Calculated properties

Formula & Space group & System & Method & Remark & Result & observed \\
\hline
NaCl-type InP & - & (110)-oriented surface, 5.8 Å thick film & PBEsol & - & ⟨d$_{NN}$⟩ 2.678 Å; film thickness measured between the outermost atomic centers 3.775 Å; smallest interatomic separation 2.659 Å & - \\
GeSi2C2Sn & Imm2 & (100) surface, 6.2 Å film & PBEsol & doubtful & DOS near E$_F$ (about ±0.2 eV) 0.277 states/eV per atom & - \\
Pd$_7$PtGe$_4$Si$_4$ & Pm, #6 & - & PET-OMat-S (machine-learned potential) & - & K$_0$ 135 GPa & - \\
CsCl-type CsH & - & - & PET-OMat-S (machine-learned potential) & - & volume per atom 28.7 Å3/atom & CsH (Fm-3m): volume 32.40 Å³/atom (diffraction) \\
ZrTiSe$_4$ & P2/m, #10 & two-dimensional (2D) nanosheet, 1L & PBE+D3(BJ) & - & energy of cleavage 0.51 J m⁻² & - \\
In2AlN3 & P3m1 & Hg substituting for Al, 1 in 4 & r2SCAN & - & substitution energy E$_{sub}$ 5.74 eV & - \\
CuSnO$_2$ & P4mm, #99 & - & LDA & - & volume per atom 13.7 Å3/atom & - \\
TaMo & Cmmm, #65 & (010)-oriented surface, 11.5 Å thick film & PBEsol & - & vacuum work function 4.75 eV & - \\
MnReGe2 & P21 & - & r2SCAN & doubtful: it includes the strain energy of another functional's geometry & enthalpy of formation 0.02 eV/atom & - \\
GaSe & Cm, #8 & - & PBE+D3(BJ) & - & calculated bandgap energy 0.77 eV & GaSe (phase not stated): band gap 2.13 eV (0 K) \\
K4IBr2Cl & I4/mmm & - & PBE+D3 & - & electron effective mass m* 0.34 m0 & - \\
MgSnN$_2$ & P3m1, #156 & - & PET-OMAD-S (machine-learned potential) & - & volume per atom 14.0 Å3/atom & - \\
CuZnS2 & P-4m2 & - & PET-OMAD-S (machine-learned potential) & - & enthalpy of formation -0.47 eV/atom & - \\
Lu2Al2GeSi & Imm2 & (100) surface, 7.9 Å film & PBE & doubtful: it includes the strain energy of another functional's geometry & E$_{surf}$ 1.08 J m⁻² & - \\
BaSiGe & I4$_1$md, #109 & - & PBEsol & - & DOS near E$_F$ (about ±0.4 eV) 0.341 states/eV per atom; ΔH$_{mix}$ relative to BaGe$_2$ (I41/amd) and BaSi$_2$ (I41/amd) 13.64 meV/atom & - \\
ScGe$_2$SbTe$_5$ & P3m1, #156 & neutral Sb vacancy, vs. pure elements, 36 atoms/cell & rVV10 & doubtful & energy of formation 1.04 eV & - \\
Zn4S3Se & Cm & (010) surface, 9.6 Å film & Stillinger-Weber (force field) & - & E$_{surf}$ 1.10 J m⁻² & - \\
InAlP$_2$ & P$\bar{4}$m2, #115 & neutral Al vacancy, supercell of 32 atoms & PBEsol & - & mean outward NN displacement Δr around the defect -0.181 Å; largest displacement magnitude among host-lattice atoms 0.214 Å & - \\
LuAlGa$_2$O$_6$ & Cm, #8 & - & PBE & - & electron effective mass m* 0.31 m0 & - \\
GeSi$_7$ & R3m, #160 & Mg dopant on a Si site (site 1 of 7), 1 out of 28 & PBEsol & - & length of lattice vector a 3.859 Å; lattice parameter c 38.40 Å; average distance from the dopant site to its 4 nearest neighbors 2.559 Å; change in average atomic volume 1.378 % & - \\
InSb & - & film, in (110) orientation,, roughly 14 Å in thickness, outermost Sb sites occupied by As & LDA & - & calculated minimum direct band gap 0.385 eV & - \\
Re2RuPtSi2 & Pmn21 & (100) surface, 7.9 Å film & PBEsol & - & vacuum work function 5.07 eV & - \\
BaS2 & C2/c & - & LDA & - & ε(0) 10.3 & - \\
chalcopyrite MgSiP$_2$ & I$\bar{4}$2d, #122 & - & PBE & - & volume per atom 21.2 Å3/atom & volume 20.65 Å³/atom (diffraction) \\